At the SevenNet-l3i5 (machine-learned potential) level, monoclinic ZrVSe4 (space group Pc, no. 7) (biaxially strained by +0.8% in the (001) plane) (remark: doubtful: it relaxed to a cell whose proportions differ from the given one's by over 8%) shows a V/N of 21.5 Å³/atom. At the PBEsol level, cubic MgTe (space group F-43m, no. 216) shows a V/N of 33.4 Å³/atom. Experiment gives MgTe (P63mc) a volume of 33.00 Å³/atom (diffraction). At the PBEsol level, face-centered cubic Ru (at a pressure of 4 GPa) shows a V/N of 13.2 Å³/atom. Experiment gives Ru (P63/mmc) at ambient pressure a volume of 13.57 Å³/atom (diffraction). At the MACE-MPA-0+D3(BJ) (machine-learned potential) level, RbInZr2O6 (space group I-42m) shows a V/N of 13.8 Å³/atom. According to PBEsol, cubic Ni2TiO4 (space group Fd-3m, no. 227) has a V/N of 10.1 Å³/atom. At the PBEsol level, cubic Nd2V2O7 (space group Fd-3m, no. 227) (biaxially strained by +3% in the (001) plane) shows a V/N of 12.1 Å³/atom. According to rSCAN, WC-type CrC (space group P-6m2, no. 187) (biaxially strained by -2% in the (0001) plane) has a V/N of 7.9 Å³/atom. At the optB86b-vdW level, fcc Ni shows a V/N of 10.6 Å³/atom. As measured, it has a volume of 10.94 Å³/atom (diffraction). At the PBEsol level, TiTa2NbC4 (space group Cm) (-1.5% biaxial strain in the (010) plane) shows a V/N of 10.5 Å³/atom. At the MACE-MPA-0 (machine-learned potential) level, tetragonal ordered Hf0.75Zr0.25S2 (space group P-4m2, no. 115) shows a V/N of 20.7 Å³/atom. At the PET-OMat-S+D3(BJ) (machine-learned potential) level, orthorhombic ordered W0.25Mo0.75S2 (space group Imm2, no. 44) (+0.75% uniaxial strain parallel to [100]) shows a V/N of 17.6 Å³/atom. According to PBE, monoclinic Ge2Sc2S2Te3 (space group Cm, no. 8) (at a pressure of 3 GPa) has a V/N of 24.8 Å³/atom. According to PBEsol, cristobalite-type BPO4 (space group I-4, no. 82) (biaxially strained by -0.8% in the (001) plane) has a V/N of 10.6 Å³/atom. Experiment gives unstrained BPO4 (I-4) a volume of 10.38 Å³/atom (diffraction). At the Stillinger-Weber (force field) level, trigonal Zn5HgTe6 (space group P3m1, no. 156) shows a V/N of 29.2 Å³/atom. According to revPBE, wurtzite InSb has a V/N of 37.8 Å³/atom. When InSb (F-43m) is measured, the volume is 34.12 Å³/atom (diffraction). At the PET-OMat-S (machine-learned potential) level, LaYAu2Bi4 (space group P4mm) (+2% uniaxial strain along [100]) shows a V/N of 27.8 Å³/atom.